{"compound": "NbLaBa₂O₆", "space_group": "I4/m, #87", "experiment": "NbLaBa2O6 (C2/m): volume 16.10 Å³/atom (diffraction)", "method": "r²SCAN+rVV10", "V/N [A^3/atom]": 16.0}
{"compound": "ZrS", "space_group": "P4/nmm, #129", "experiment": "a = 3.55, c = 6.31 Å (tetragonal)", "method": "DFT (PBEsol)", "a [Å]": 3.575, "c lattice constant [Å]": 5.417, "ρ [g/cm^3]": 5.915, "⟨d_NN⟩ [Å]": 2.594}
{"compound": "C₂N₂", "space_group": "Pbca, #61", "method": "vdW-DF3-opt1", "calculated smallest direct gap [eV]": 4.314}
{"compound": "CuAg₃", "space_group": "P6₃/mmc, #194", "method": "r2SCAN meta-GGA", "resistivity ρ at 300 K [μΩ-cm]": 2.9}
{"compound": "La2Al3Ge", "space_group": "P-6m2", "system": "on the lattice of Sr2Al3Ge", "method": "r2SCAN meta-GGA", "out-of-plane (c-axis) ρλ product [10⁻¹⁶ Ω m²]": 30.98}
{"compound": "Ag₂CaTe₂", "space_group": "P3̄m1, #164", "method": "PET-OMAD-S (machine-learned potential)", "incompressibility [GPa]": 48}
{"compound": "MoBiAs", "space_group": "C2/m", "method": "DFT (PBEsol)", "remark": "without LO-TO splitting", "ω_max(Γ) [1/cm]": 270}
{"compound": "FeSc₂KO₆", "space_group": "R3̄, #148", "method": "r2SCAN meta-GGA", "C44 [GPa]": 45.38, "largest local spin magnetic moment μ_spin [Bohr magnetons]": 2.380, "isotropic Poisson ratio (VRH)": 0.278, "polycrystalline longitudinal sound velocity [km s⁻¹]": 7.101, "isotropic aggregate V_S [km s⁻¹]": 3.937, "elastic Debye temperature θ_D [K]": 558.0}
{"compound": "CdSe", "space_group": "Fm-3m", "system": "+1.2% biaxial strain in the (110) plane", "experiment": "unstrained CdSe (hexagonal, P63mc): band gap 1.74 eV", "method": "HSE06 hybrid DFT", "remark": "doubtful", "calculated smallest direct gap [eV]": 1.622}
{"compound": "WCo₂Si₆", "space_group": "C222, #21", "method": "vdW-DF2", "remark": "doubtful: it includes the strain energy of another functional's geometry", "E_f [eV/atom]": 0.39}
{"compound": "Al₂GaN₂P", "space_group": "Cm, #8", "method": "MS0", "V/N [A^3/atom]": 13.4}
{"compound": "InAgCa₂", "space_group": "P4/mmm, #123", "method": "r²SCAN-L", "V/N [A^3/atom]": 26.8}
{"compound": "ZrLi₂F₆", "space_group": "P3̄1m, #162", "method": "B1WC", "calculated smallest direct gap [eV]": 8.895}
{"compound": "Al₂InP₂Sb", "space_group": "Cm, #8", "system": "uniaxial ε_[100] = +2.4%, ε_⊥ = 0", "method": "SOGGA11-X", "calculated smallest direct gap [eV]": 3.388}
{"compound": "Ag₂CdSc", "space_group": "P4mm, #99", "method": "r2SCAN meta-GGA", "V/N [A^3/atom]": 19.4}
{"compound": "ZnIr2S4", "space_group": "Fd-3m", "method": "DFT (PBEsol)", "E_f [eV/atom]": -0.56}
{"compound": "Mo₃HfN₄", "space_group": "Pm3̄m, #221", "method": "HSE06 hybrid DFT", "DOS near E_F (about ±0.2 eV) [states/eV per atom]": 0.563}
{"compound": "PbGe₃Si", "space_group": "Imm2, #44", "system": "+1.5% [010] uniaxial strain", "method": "r²SCAN+SOC", "DOS near E_F (about ±0.2 eV) [states/eV per atom]": 0.068}
{"compound": "Al₃BP₃Sb", "space_group": "Pmm2, #25", "method": "PET-OMat-S (machine-learned potential)", "G_H [GPa]": 41.90, "VRH-averaged elastic modulus E [GPa]": 107.4, "isotropic Poisson ratio (VRH)": 0.281, "empirically estimated Vickers hardness [GPa]": 6.326, "polycrystalline longitudinal sound velocity [km s⁻¹]": 6.631, "isotropic aggregate V_S [km s⁻¹]": 3.657}
{"compound": "SnSe₂", "space_group": "R3̄m, #166", "experiment": "SnSe2 (P-3m1): volume 25.74 Å³/atom (diffraction)", "method": "rVV10", "V/N [A^3/atom]": 27.6}
{"compound": "Sr2Ir2AlSi", "space_group": "P4mm", "system": "-4.5% biaxial strain in the (001) plane", "method": "HSE06 hybrid DFT", "calculated energy band gap [eV]": 0.00}
{"compound": "CuSr", "space_group": "R3̄m, #166", "method": "vdW-DF2", "E_f [eV/atom]": -0.26}
{"compound": "Cu₂MgGeSe₄", "space_group": "I4̄2m, #121", "method": "LDA+U", "calculated energy band gap [eV]": 0.36}
{"compound": "Sn₈Eu₃Ca", "space_group": "P3̄m1, #164", "method": "PET-OMat-S (machine-learned potential)", "V/N [A^3/atom]": 31.1}